AlInTeS$_{5}$ (P1), on the lattice of InGaTeS5 by DD-RSH-CAM+SOC → calculated VBM–CBM gap 2.94 eV
SrCa$_{2}$F$_{6}$ (P$\bar{3}$1m) by WC → calculated VBM–CBM gap 6.88 eV
calcium zinc oxysulfide (P3m1) by HSE06 → calculated VBM–CBM gap 3.86 eV; vs expt.: CaZnOS (P63mc): band gap = 4.27 eV (powder, diffuse reflectance)
BaSrFe$_{2}$O$_{6}$ (Fm$\bar{3}$m) by LDA → calculated VBM–CBM gap 0.00 eV
Nb$_{2}$Si (I4/mcm), on the lattice of Mo2Si by LDA (VWN) → calculated VBM–CBM gap 0.00 eV
antimony monohydride (P2$_{1}$/m) by LDA (VWN) → calculated VBM–CBM gap 0.00 eV
PbTiAlSnO$_{6}$ (Pm) by HSE06 → calculated VBM–CBM gap 0.00 eV
Ba$_{6}$HfO$_{8}$ (Fm$\bar{3}$m), at 4 GPa by HSE06 → calculated VBM–CBM gap 3.91 eV
InGa$_{4}$P$_{2}$As$_{3}$ (R3m) by PBEsol → calculated VBM–CBM gap 0.54 eV
Sc3AsS2 (C2/m) by r2SCAN+rVV10 → calculated VBM–CBM gap 0.00 eV
Sr$_{3}$La$_{3}$P$_{3}$TeSe$_{2}$ (Cm) by r²SCAN → calculated VBM–CBM gap 1.31 eV
zinc-blende ZnSe (F-43m) by PBEsol → calculated VBM–CBM gap 1.23 eV; vs expt.: band gap = 2.6 eV (cubic)
barium selenide (P6$_{3}$/mmc) by HSE06 → calculated VBM–CBM gap 2.55 eV; vs expt.: BaSe (Fm-3m): band gap = 3.58 eV
Ca$_{2}$ICl$_{3}$ (Cm) by DD-r2SCANH → calculated VBM–CBM gap 6.99 eV
ZrInSi$_{2}$ (P4/mmm) by LAK → calculated VBM–CBM gap 0.00 eV
MgThIBr$_{5}$ (Cm) by DD-r2SCANH → calculated VBM–CBM gap 5.47 eV
zirconium disulfide (C2/m) by HSE12 → calculated VBM–CBM gap 2.08 eV; vs expt.: ZrS2 (phase not stated): band gap = 1.68 eV (single crystal, 298 K, indirect, E perpendicular to c, optical transmission)
In2Si (C2/m) by PBEsol → calculated VBM–CBM gap 0.00 eV
Cr3Si-type Ti$_{3}$Pt, +4.5% shear strain between [001] and [110] by r²SCAN → calculated VBM–CBM gap 0.00 eV; vs expt.: unstrained Ti3Pt (Pm-3n): band gap = 0 eV (a metal, no gap)
CaMg$_{2}$As$_{2}$ (P$\bar{3}$m1), on the lattice of CaMg2P2 by MVS → calculated VBM–CBM gap 1.94 eV
chalcopyrite zinc germanium arsenide (I$\bar{4}$2d) by HSEsol → calculated VBM–CBM gap 1.11 eV; vs expt.: band gap = 1.15 eV
InAlPAs (Pmc21), on the lattice of InAlPSb by LDA → calculated VBM–CBM gap 0.19 eV
ZrPtAl (P6$_{3}$/mmc) by HSE06 → calculated VBM–CBM gap 0.00 eV
NbRuSb half-Heusler by LDA → calculated VBM–CBM gap 0.29 eV
Mg2RuGa3 (R-3m) by WC → calculated VBM–CBM gap 0.00 eV
TiRu4 (I4/m) by mBEEF → calculated VBM–CBM gap 0.00 eV
MgB$_{2}$GeN$_{4}$ (I$\bar{4}$2m) by HISS → calculated VBM–CBM gap 5.25 eV
B$_{2}$AsSb (R3m), +1.5% uniaxial strain along [1-100] by HSE12s → calculated VBM–CBM gap 1.10 eV
MgCdSe2 (Cm), at 1 GPa by evGW@r2SCAN → calculated VBM–CBM gap 3.21 eV
Hg3ZnTe4 (Amm2), at 2 GPa by vdW-DF3-opt2 → calculated VBM–CBM gap 0.00 eV
Heusler TiFe$_{2}$Sn (Fm$\bar{3}$m), +3.6% shear strain between [001] and [110] by HSE06 → calculated VBM–CBM gap 1.42 eV
Lu$_{2}$Co$_{2}$Al (Immm) by PBEsol → calculated VBM–CBM gap 0.00 eV